ZrAl₃ [P4/mmm]
functional: hybrid DFT (HSE06)
remark: doubtful: it includes the strain energy of another functional's geometry
E_form: -0.16 eV per atom
experimental value: ZrAl3 (D023 tetragonal (tI16), I4/mmm): formation enthalpy = -206.4 kJ/mol (298 K, solution calorimetry in liquid Al)

VNbTa₂S₈ [Pmm2]
functional: HSE06+D3(BJ)
E_form: -1.25 eV per atom

Ga₆P₃As₂Sb [P4̄m2]
functional: PET-MAD-S 1.6 (machine-learned potential)
E_form: -0.41 eV per atom

Al₂Ga₂Cd₃ZnCa₂ [C2]
functional: DFT-PBEsol
E_form: -0.28 eV per atom

GaIn₂AsSb₂ [P3m1]
functional: PBEsol+D3(BJ)
E_form: -0.05 eV per atom

SnCu₂Au₂Sb [I4mm]
functional: LAK
remark: doubtful: it includes the strain energy of another functional's geometry
E_form: 0.05 eV per atom

Pb₃Si₅Ge₈ [R3m]
functional: hybrid DFT (HSE06)
remark: doubtful: it includes the strain energy of another functional's geometry
E_form: 0.21 eV per atom

NiCoScB₂ [I4̄m2]
functional: r²SCAN+rVV10
E_form: -0.62 eV per atom